Relaxed structures from a DFT study of interstitial As in HfSiO4 (I41/amd)

They can include metastable forms and reference structures, such as a clean host or a free molecule. Learned potentials proposed many of the starting structures, and made any amorphous part.

A periodic cell (AsHf16O64Si16, charge -5), relaxed in r2SCAN with forces of up to 0.28 eV/Å left:
97
Lattice="6.5812 -6.5812 5.9708 6.5812 6.5812 5.9708 -6.5812 -6.5812 5.9708" pbc="T T T"
As 1.285 0.259 1.457
O -1.227 -1.661 2.642
O 1.178 -2.137 2.697
Hf 3.235 1.624 3.593
Si 0.003 -1.731 3.711
O 3.23 -2.81 4.093
O 3.174 -0.402 4.167
O 0.054 -0.473 4.755
O -0.07 -2.889 4.869
Si 3.264 -1.651 5.198
Hf 0.079 -4.963 5.274
O -4.38 -4.697 5.427
O 4.476 -4.551 5.353
O -1.995 -5.001 5.598
O 4.515 1.605 5.631
O 2.208 -5.007 5.692
O 2.057 1.628 5.686
O 2.074 -1.699 6.319
O 4.509 -1.632 6.256
Si -3.29 -5.33 6.646
Si 3.632 -5.014 6.73
Hf 0.006 -1.665 6.696
Hf 6.577 -1.674 6.696
Si 3.303 1.62 6.701
Hf 6.573 4.764 6.696
O 5.317 -5.629 7.074
O 0.038 -3.733 7.144
O 6.614 0.359 7.147
O 6.528 2.735 7.093
O 0.069 -6.163 7.176
O 6.6 -3.618 7.191
O -3.334 -3.847 7.726
O 3.121 -6.177 7.845
O 3.423 -3.752 7.815
O 3.327 0.391 7.752
O 3.312 2.85 7.771
O -2.544 -6.101 7.989
Hf -3.38 -8.077 8.09
Hf 3.285 -8.189 8.193
Si 0.013 -4.933 8.238
Si 6.436 -4.912 8.249
Hf 3.303 -1.678 8.238
Si 6.597 1.575 8.222
O -1.218 -8.311 8.632
O 1.222 -8.268 8.633
O -1.227 -1.674 8.587
O 1.191 -1.664 8.629
O 5.386 -1.63 8.623
O 7.815 -1.639 8.66
O 1.235 -4.907 9.314
O 5.383 1.627 9.271
O 7.796 1.592 9.315
O -1.13 -4.787 9.375
O 5.321 -4.841 9.455
O 7.682 -4.57 9.472
Si -0.008 -8.27 9.693
Hf 3.278 -4.858 9.748
Si -0.037 -1.651 9.695
Si 6.584 -1.64 9.721
Hf 3.308 1.676 9.689
Hf 9.891 1.702 9.691
O 3.36 -9.375 10.042
O 3.275 -0.426 10.007
O 9.895 -2.871 10.081
O 3.308 -2.773 10.114
O 9.908 -0.438 10.118
O 3.289 -6.971 10.156
O -0.004 -7.021 10.739
O 0.045 -9.455 10.788
O -0.069 -2.878 10.754
O -0.063 -0.445 10.777
O 6.584 -0.416 10.788
O 6.529 -2.798 10.85
Si 3.297 -8.225 11.178
Hf -0.019 -4.953 11.178
Hf 6.596 -4.896 11.197
Si 9.854 -1.663 11.17
Hf 0.013 -11.541 11.306
Si 3.237 -1.473 11.298
O 2.06 -4.95 11.626
O 4.494 -4.948 11.663
O 1.998 -2.117 12.187
O 8.632 -1.683 12.241
O 2.075 -8.258 12.251
O 4.506 -8.257 12.263
O 4.555 -1.787 12.26
O 11.05 -1.689 12.27
Si 3.273 -4.963 12.721
Hf 6.54 -1.668 12.716
O 6.595 -6.203 13.065
O 6.607 -3.754 13.101
O 3.243 -6.233 13.732
O 3.303 -3.766 13.802
Hf 3.277 -8.339 14.149
Si 6.597 -4.992 14.158
O 5.36 -5.036 15.167
O 7.828 -4.992 15.187

A periodic cell (AsHf16O64Si16, charge -5, atomic moments summing to 1.4 μB), relaxed in r2SCAN with forces of up to 0.18 eV/Å left:
97
Lattice="6.5812 -6.5812 5.9708 6.5812 6.5812 5.9708 -6.5812 -6.5812 5.9708" pbc="T T T"
As 1.441 0.278 1.438
O -1.227 -1.649 2.646
O 1.182 -2.097 2.7
Hf 3.178 1.601 3.538
Si 0.006 -1.725 3.714
O 3.239 -2.809 4.095
O 3.237 -0.41 4.18
O 0.068 -0.473 4.76
O -0.072 -2.887 4.87
Si 3.279 -1.653 5.21
Hf 0.076 -4.96 5.279
O 4.484 -4.568 5.344
O -4.382 -4.582 5.443
O -2.03 -4.987 5.59
O 2.209 -5.022 5.686
O 2.072 1.608 5.676
O 4.569 1.577 5.744
O 2.079 -1.715 6.317
O 4.505 -1.637 6.282
Si -3.29 -5.082 6.72
Si 3.643 -5.047 6.707
Hf -0.002 -1.661 6.704
Hf 6.59 -1.662 6.703
Si 3.299 1.593 6.72
Hf 6.538 4.841 6.709
O 5.353 -5.718 7.039
O 0.003 -3.739 7.146
O 6.576 2.775 7.107
O 0.079 -6.165 7.169
O 6.532 -3.608 7.201
O 6.637 0.373 7.163
O -3.214 -3.704 7.725
O 3.132 -6.2 7.837
O 3.444 -3.781 7.78
O 3.281 0.367 7.797
O 3.278 2.825 7.794
O -2.528 -6.106 7.879
Hf 3.284 -8.23 8.195
Hf -3.336 -8.149 8.183
Si 6.459 -4.956 8.205
Si -0.021 -4.942 8.246
Hf 3.3 -1.703 8.201
Si 6.597 1.601 8.223
O -1.183 -8.291 8.623
O 1.235 -8.269 8.634
O 1.212 -1.685 8.639
O -1.209 -1.645 8.592
O 5.353 -1.592 8.639
O 7.792 -1.644 8.666
O 1.225 -4.904 9.293
O 5.372 1.625 9.269
O 7.787 1.61 9.332
O 5.322 -4.924 9.417
O -1.157 -4.813 9.393
O 7.647 -4.538 9.463
Si 0.013 -8.248 9.703
Hf 3.275 -4.966 9.695
Si -0.024 -1.643 9.704
Si 6.56 -1.633 9.723
Hf 3.291 1.657 9.719
Hf 9.887 1.69 9.683
O 3.394 -9.389 10.044
O 3.352 -2.885 10.046
O 3.27 -7.009 10.145
O 9.871 -2.868 10.082
O 3.22 -0.47 10.139
O 9.899 -0.439 10.128
O 0.009 -7.004 10.749
O 0.039 -9.426 10.8
O -0.06 -2.866 10.764
O -0.061 -0.434 10.777
O 6.582 -0.412 10.797
O 6.452 -2.788 10.855
Si 3.304 -8.245 11.188
Hf -0.03 -4.935 11.195
Hf 6.594 -4.901 11.18
Si 3.256 -1.719 11.188
Si 9.831 -1.677 11.173
Hf 0.029 -11.521 11.311
O 2.067 -4.961 11.597
O 4.497 -4.966 11.654
O 2.033 -2.051 12.163
O 8.602 -1.693 12.238
O 2.084 -8.261 12.261
O 4.521 -8.211 12.255
O 4.481 -1.674 12.258
O 11.016 -1.703 12.282
Si 3.266 -4.967 12.702
Hf 6.535 -1.654 12.714
O 6.625 -6.201 13.063
O 6.603 -3.743 13.093
O 3.22 -6.22 13.731
O 3.275 -3.768 13.779
Hf 3.282 -8.276 14.183
Si 6.584 -4.986 14.152
O 5.304 -5.039 15.094
O 7.797 -4.988 15.212

A periodic cell (AsHf16O64Si16, charge -4, atomic moments summing to 0.6 μB), relaxed in r2SCAN with forces of up to 0.28 eV/Å left:
97
Lattice="6.5812 -6.5812 5.9708 6.5812 6.5812 5.9708 -6.5812 -6.5812 5.9708" pbc="T T T"
As 1.379 0.276 1.36
O -1.219 -1.644 2.635
O 1.172 -2.1 2.692
Hf 3.248 1.624 3.643
Si -0.002 -1.729 3.72
O 3.234 -2.799 4.078
O 3.208 -0.412 4.182
O 0.059 -0.476 4.765
O -0.07 -2.897 4.865
Si 3.272 -1.66 5.214
Hf 0.091 -4.964 5.275
O -4.372 -4.566 5.435
O 4.485 -4.538 5.354
O -2.017 -4.981 5.603
O 2.219 -5.029 5.683
O 2.062 1.612 5.689
O 4.513 1.587 5.652
O 2.077 -1.718 6.323
O 4.508 -1.639 6.275
Si -3.287 -5.075 6.699
Si 3.65 -5.037 6.716
Hf -0.004 -1.67 6.698
Hf 6.587 -1.676 6.707
Si 3.298 1.595 6.722
Hf 6.548 4.834 6.696
O 5.361 -5.699 7.036
O 0.025 -3.741 7.141
O 6.617 0.38 7.144
O 6.538 2.776 7.098
O 0.068 -6.168 7.172
O 6.586 -3.624 7.192
O 3.141 -6.198 7.837
O -3.317 -3.758 7.77
O 3.441 -3.776 7.79
O 3.31 0.369 7.79
O 3.301 2.826 7.788
O -2.581 -6.073 7.918
Hf 3.28 -8.221 8.202
Hf -3.38 -8.122 8.197
Si 0 -4.94 8.24
Si 6.478 -4.949 8.219
Hf 3.3 -1.709 8.204
Si 6.594 1.598 8.219
O -1.221 -8.284 8.623
O 1.214 -8.269 8.625
O -1.222 -1.672 8.587
O 1.207 -1.684 8.637
O 5.361 -1.604 8.631
O 7.799 -1.633 8.668
O 1.232 -4.915 9.303
O 5.379 1.617 9.276
O 7.796 1.611 9.314
O 5.338 -4.912 9.419
O -1.144 -4.793 9.38
O 7.685 -4.596 9.464
Si -0.01 -8.249 9.694
Hf 3.289 -4.964 9.697
Si -0.032 -1.655 9.695
Si 6.564 -1.637 9.723
Hf 3.305 1.663 9.723
Hf 9.892 1.696 9.69
O 3.394 -9.387 10.034
O 3.272 -7.007 10.148
O 3.356 -2.888 10.051
O 9.881 -2.863 10.095
O 3.219 -0.465 10.135
O 9.907 -0.437 10.123
O -0.008 -7.008 10.745
O 0.029 -9.433 10.787
O -0.057 -2.868 10.772
O -0.088 -0.447 10.768
O 6.584 -0.417 10.797
O 6.467 -2.8 10.85
Si 3.297 -8.25 11.186
Hf -0.01 -4.942 11.186
Hf 6.59 -4.909 11.18
Si 3.262 -1.716 11.181
Si 9.839 -1.663 11.181
Hf 0.013 -11.522 11.281
O 2.067 -4.954 11.611
O 4.499 -4.966 11.649
O 2.049 -2.068 12.175
O 8.612 -1.688 12.246
O 2.076 -8.25 12.259
O 4.506 -8.246 12.268
O 11.033 -1.702 12.282
O 4.471 -1.644 12.267
Si 3.276 -4.958 12.706
Hf 6.531 -1.656 12.709
O 6.61 -6.203 13.066
O 6.596 -3.745 13.099
O 3.24 -6.209 13.743
O 3.306 -3.755 13.786
Hf 3.274 -8.279 14.174
Si 6.596 -4.989 14.154
O 5.351 -5.032 15.156
O 7.815 -4.997 15.207

A periodic cell (AsHf16O64Si16, charge +1), relaxed in r2SCAN with forces of up to 0.11 eV/Å left:
97
Lattice="6.5812 -6.5812 5.9708 6.5812 6.5812 5.9708 -6.5812 -6.5812 5.9708" pbc="T T T"
O 1.263 -1.704 2.698
O -1.167 -1.821 2.79
Hf 3.234 1.549 3.63
Si 0.055 -1.711 3.812
O 3.26 -0.484 4.088
O 3.348 -2.881 4.169
O 0.02 -0.467 4.842
O 0.084 -2.912 4.879
Hf -0.01 -4.978 5.224
Si 3.282 -1.645 5.227
O -4.499 -4.975 5.563
O -2.063 -4.993 5.598
O 2.069 -4.897 5.571
O 4.519 1.417 5.603
O 2.044 1.555 5.621
O 4.463 -5.347 5.691
O 2.07 -1.639 6.315
O 4.504 -1.62 6.291
Si -3.285 -4.967 6.649
Si 3.175 -4.96 6.734
Hf -0.019 -1.673 6.727
Hf 6.557 -1.63 6.71
Si 3.299 1.68 6.672
Hf 6.679 4.872 6.911
O 6.779 -6.15 7.048
O 0.012 -6.181 7.128
O -0.003 -3.748 7.122
O 6.532 -3.742 7.091
O 6.575 0.413 7.095
O 6.515 2.825 7.126
O -3.301 -6.178 7.744
O -3.315 -3.741 7.67
O 3.335 -3.696 7.716
O 3.269 0.443 7.779
O 3.024 -6.102 7.865
O 3.308 2.822 7.876
Hf -3.223 -8.224 8.177
Si -0.028 -4.955 8.197
Si 6.571 -4.982 8.159
Hf 3.285 -1.609 8.194
Si 6.534 1.601 8.189
Hf 3.301 -8.192 8.285
O 7.746 -1.577 8.549
O 1.224 -8.258 8.626
O -1.201 -8.243 8.596
O -1.285 -1.819 8.596
O 5.344 -1.652 8.622
O 1.171 -1.62 8.676
O 5.327 -5.03 9.201
O 7.764 1.65 9.238
O 7.753 -5.017 9.263
O -1.263 -4.94 9.255
O 1.159 -4.88 9.303
O 5.359 1.584 9.293
Hf 9.784 1.741 9.535
Si 0.003 -8.231 9.681
Hf 3.256 -4.917 9.672
Si -0.087 -1.75 9.67
Si 6.583 -1.66 9.681
Hf 3.295 1.628 9.653
O 9.473 -2.972 9.802
O 9.989 -0.238 9.936
O 3.262 -9.459 10.134
O 3.294 -7.012 10.118
O 3.276 -2.86 10.077
O 3.288 -0.44 10.09
O 6.609 -2.896 10.737
O -0.019 -9.439 10.779
O 0.011 -7.021 10.752
O 6.628 -0.463 10.78
O -0.044 -2.833 10.865
Hf 0.078 -11.436 11.169
Si 3.285 -8.237 11.191
Hf -0.033 -4.976 11.168
Hf 6.577 -4.97 11.169
Si 3.31 -1.653 11.168
Si 11.024 -0.509 11.175
As 10.093 -2.587 11.388
O 4.498 -4.902 11.544
O 2.047 -4.907 11.556
O 2.051 -8.23 12.246
O 4.529 -1.667 12.244
O 2.075 -1.618 12.239
O 4.504 -8.234 12.253
O 8.756 -1.713 12.33
Si 3.276 -4.921 12.603
Hf 6.667 -1.678 12.652
O 11.305 -1.013 12.739
O 6.489 -6.182 13.126
O 6.599 -3.744 13.072
O 3.259 -6.131 13.661
O 3.252 -3.693 13.689
Hf 3.223 -8.238 14.115
Si 6.535 -4.941 14.17
O 7.747 -4.994 15.266
O 5.33 -4.825 15.262
O 6.109 -7.014 16.639

A periodic cell (AsHf16O64Si16, atomic moments summing to 0.8 μB), relaxed in r2SCAN with forces of up to 0.34 eV/Å left:
97
Lattice="6.5812 -6.5812 5.9708 6.5812 6.5812 5.9708 -6.5812 -6.5812 5.9708" pbc="T T T"
O -1.234 -1.617 2.664
O 1.192 -1.627 2.656
Si -0.022 -1.604 3.736
Hf 3.282 1.583 3.723
O 3.279 -2.853 4.104
O 3.265 -0.45 4.14
O -0.069 -2.801 4.824
O 0.001 -0.398 4.815
Hf -0.13 -4.84 5.221
Si 3.271 -1.662 5.221
O -4.554 -4.94 5.639
O -2.154 -4.947 5.607
O 4.506 -4.772 5.613
O 2.074 1.64 5.64
O 4.507 1.63 5.656
O 1.901 -4.299 6.044
O 2.066 -1.627 6.312
O 4.503 -1.64 6.268
Si -3.341 -4.946 6.711
Hf -0.022 -1.634 6.721
Hf 6.559 -1.623 6.716
Si 3.287 1.647 6.723
Hf 6.581 4.96 6.723
Si 3.352 -4.855 6.781
O -0.087 -6.136 7.146
O 6.535 -6.125 7.127
O 6.599 -3.693 7.139
O 6.589 0.452 7.148
O 6.566 2.89 7.106
O -0.261 -3.676 7.173
O -3.306 -6.165 7.784
O -3.316 -3.733 7.778
O 3.288 0.438 7.806
O 3.282 2.87 7.8
O 3.425 -6.081 7.915
O 3.474 -3.677 7.904
Hf -3.32 -8.225 8.211
Hf 3.296 -8.212 8.244
Si -0.055 -4.903 8.214
Si 6.58 -4.913 8.216
Hf 3.276 -1.639 8.216
Si 6.586 1.692 8.205
O -1.229 -8.224 8.623
O 1.206 -8.177 8.572
O 1.204 -1.658 8.62
O 5.344 -1.672 8.552
O -1.218 -1.607 8.597
O 7.786 -1.59 8.703
O 1.209 -4.869 9.241
O -1.232 -4.982 9.329
O 5.4 -4.918 9.332
O 7.811 -4.942 9.276
O 5.35 1.706 9.27
O 7.801 1.777 9.277
Hf 9.952 1.698 9.598
Si 0.008 -8.2 9.684
Hf 3.311 -4.91 9.719
Si 6.488 -1.654 9.695
Si -0.017 -1.624 9.693
Hf 3.273 1.649 9.693
O 10.045 -0.594 10.049
O 3.261 -9.43 10.117
O 3.244 -7.005 10.136
O 9.953 -2.975 10.076
O 3.271 -2.843 10.148
O 3.259 -0.418 10.117
O 0.022 -9.423 10.757
O 0.014 -6.994 10.776
O 6.545 -2.877 10.77
O -0.043 -2.841 10.77
O 6.187 -0.492 10.772
O -0.021 -0.408 10.775
Hf -0.012 -11.489 11.196
Si 3.257 -8.218 11.205
Hf -0.01 -4.92 11.19
Hf 6.583 -4.929 11.189
Si 9.975 -1.812 11.171
Si 3.256 -1.624 11.203
As 8.594 0.412 11.5
O 2.056 -4.933 11.601
O 4.502 -4.948 11.615
O 8.663 -1.84 12.179
O 2.05 -8.232 12.297
O 4.478 -8.197 12.275
O 4.439 -1.681 12.321
O 11.098 -1.686 12.311
O 2.037 -1.611 12.275
Si 3.273 -4.942 12.669
Hf 6.476 -1.657 12.667
O 6.594 -6.142 13.098
O 6.568 -3.706 13.095
O 3.282 -3.708 13.729
O 3.273 -6.142 13.772
Hf 3.286 -8.264 14.154
Si 6.605 -4.925 14.164
O 5.39 -4.932 15.239
O 7.805 -4.915 15.248

A periodic cell (AsHf16O64Si16, charge -1), relaxed in r2SCAN with forces of up to 0.38 eV/Å left:
97
Lattice="6.5812 -6.5812 5.9708 6.5812 6.5812 5.9708 -6.5812 -6.5812 5.9708" pbc="T T T"
As 1.31 0.278 1.312
O -1.168 -1.653 2.626
O 1.257 -2.103 2.76
Si 0.03 -1.728 3.733
Hf 3.264 1.675 3.77
O 3.355 -2.86 4.143
O 3.215 -0.431 4.099
O 0.073 -0.451 4.753
O -0.092 -2.884 4.877
Hf 0.008 -4.949 5.226
Si 3.285 -1.634 5.205
O 4.439 -4.828 5.549
O -4.367 -4.494 5.46
O -2.028 -4.936 5.626
O 2.052 -4.935 5.642
O 4.5 1.607 5.628
O 2.083 1.615 5.682
O 2.073 -1.673 6.291
O 4.5 -1.595 6.286
Si -3.281 -4.823 6.647
Si 3.292 -4.925 6.695
Hf -0.006 -1.664 6.704
Hf 6.58 -1.667 6.705
Si 3.307 1.62 6.735
Hf 6.532 4.822 6.688
O 5.893 -6.044 7.046
O 0.003 -6.169 7.14
O 6.603 0.386 7.129
O 6.533 2.781 7.087
O -0.005 -3.732 7.157
O 6.525 -3.669 7.155
O -3.173 -6.14 7.715
O 3.259 -6.147 7.774
O -3.265 -3.71 7.826
O 3.308 -3.72 7.78
O 3.315 0.409 7.813
O 3.305 2.849 7.793
Hf -3.308 -8.343 8.204
Hf 3.31 -8.217 8.204
Si -0.011 -4.956 8.219
Hf 3.292 -1.652 8.208
Si 6.595 1.604 8.205
Si 6.588 -4.881 8.27
O 1.224 -8.255 8.631
O -1.223 -8.247 8.621
O -1.225 -1.658 8.603
O 1.215 -1.675 8.619
O 7.797 -1.662 8.647
O 5.359 -1.619 8.626
O -1.232 -4.971 9.294
O 1.212 -4.949 9.292
O 5.382 1.623 9.279
O 7.811 1.619 9.28
O 5.369 -4.924 9.357
O 7.748 -4.588 9.481
Si -0.003 -8.26 9.697
Hf 3.303 -4.94 9.691
Si -0.013 -1.676 9.685
Si 6.567 -1.644 9.715
Hf 9.885 1.641 9.703
Hf 3.305 1.681 9.695
O 3.415 -9.371 10.032
O 3.284 -6.985 10.108
O 3.366 -2.876 10.05
O 9.891 -2.86 10.125
O 9.87 -0.435 10.128
O 3.226 -0.434 10.186
O -0.048 -2.914 10.742
O -0.029 -9.465 10.778
O 0.002 -7.033 10.765
O 6.493 -2.814 10.846
O -0.032 -0.482 10.773
O 6.587 -0.417 10.78
Hf -0.014 -11.547 11.248
Si 3.303 -8.216 11.173
Hf 0.005 -4.976 11.185
Hf 6.58 -4.918 11.213
Si 3.3 -1.72 11.189
Si 9.847 -1.652 11.201
O 4.5 -4.96 11.616
O 2.073 -4.949 11.611
O 2.077 -8.242 12.246
O 2.123 -2.055 12.241
O 4.501 -8.209 12.271
O 8.628 -1.653 12.269
O 11.046 -1.713 12.283
O 4.504 -1.65 12.283
Si 3.29 -4.973 12.686
Hf 6.562 -1.655 12.697
O 6.581 -6.182 13.087
O 6.582 -3.743 13.125
O 3.265 -6.191 13.758
O 3.377 -3.793 13.802
Hf 3.281 -8.225 14.179
Si 6.593 -4.98 14.186
O 7.819 -4.996 15.239
O 5.379 -5.005 15.261

A periodic cell (AsHf16O64Si16, charge -1), relaxed in r2SCAN with forces of up to 0.25 eV/Å left:
97
Lattice="6.5812 -6.5812 5.9708 6.5812 6.5812 5.9708 -6.5812 -6.5812 5.9708" pbc="T T T"
O -1.143 -1.531 2.577
O 1.245 -1.659 2.654
Si 0.014 -1.64 3.717
Hf 3.309 1.638 3.756
O 3.28 -2.87 4.156
O 3.273 -0.442 4.161
O -0.014 -2.865 4.793
O 0.018 -0.442 4.815
Hf -0.019 -4.945 5.216
Si 3.257 -1.653 5.231
O -4.403 -5.628 5.565
O 4.426 -4.994 5.6
O 2.033 -4.92 5.643
O 2.046 1.638 5.63
O -2.024 -4.998 5.671
O 4.486 1.641 5.669
O 2.039 -1.676 6.301
O 4.437 -1.568 6.348
Si 3.25 -4.929 6.72
Hf 0.005 -1.659 6.725
Hf 6.469 -1.672 6.721
Si 3.248 1.65 6.731
Hf 6.595 4.949 6.721
Si -3.236 -4.937 6.786
O 0.025 -6.164 7.138
O 6.575 -6.115 7.115
O 6.561 0.415 7.137
O 6.555 2.861 7.145
O -0.014 -3.727 7.162
O 6.121 -3.695 7.238
O 3.27 -6.141 7.795
O 3.264 -3.714 7.795
O 3.224 0.436 7.805
O 3.232 2.876 7.784
O -3.275 -6.157 7.873
O -2.939 -3.776 7.997
Hf -3.294 -8.222 8.206
Hf 3.329 -8.217 8.207
Si 0.004 -4.958 8.23
Si 6.499 -4.916 8.219
Hf 3.289 -1.638 8.22
Si 6.549 1.636 8.212
O -1.227 -8.156 8.564
O 1.213 -1.651 8.642
O 7.799 -1.732 8.584
O -1.214 -1.636 8.641
O 5.369 -1.594 8.629
O 1.214 -8.295 8.703
O 7.777 -4.868 9.239
O 1.23 -4.941 9.294
O 5.343 1.613 9.292
O 7.777 1.641 9.28
O -1.166 -5.031 9.362
O 5.344 -5.031 9.364
Si -0.073 -8.226 9.704
Hf 3.28 -4.932 9.714
Si -0.004 -1.676 9.715
Si 6.596 -1.66 9.691
Hf 9.832 1.641 9.696
Hf 3.261 1.628 9.766
O 3.734 -9.306 9.945
O 3.402 -0.501 10.035
O 3.297 -6.968 10.109
O 3.29 -2.889 10.126
O 9.835 -0.444 10.113
O 9.843 -2.86 10.167
O -0.41 -9.405 10.754
O -0.006 -7.023 10.8
O -0.002 -2.895 10.782
O 6.558 -2.87 10.778
O -0.066 -0.48 10.8
O 6.632 -0.443 10.771
Si 3.41 -8.218 11.133
Hf -0.111 -11.573 11.175
Hf -0.005 -4.962 11.215
Hf 6.564 -4.949 11.191
Si 3.304 -1.649 11.18
Si 9.848 -1.637 11.221
O 2.059 -4.941 11.626
O 4.498 -4.946 11.643
As 1.922 -10.207 11.769
O 2.091 -8.113 12.197
O 4.521 -8.207 12.312
O 2.084 -1.682 12.261
O 4.51 -1.636 12.265
O 8.637 -1.627 12.299
O 11.08 -1.64 12.277
Si 3.273 -4.954 12.705
Hf 6.577 -1.652 12.691
O 6.572 -6.166 13.089
O 6.554 -3.727 13.107
O 3.258 -6.175 13.778
O 3.28 -3.731 13.777
Hf 3.323 -8.257 14.227
Si 6.552 -4.956 14.173
O 5.314 -4.992 15.228
O 7.747 -4.971 15.261
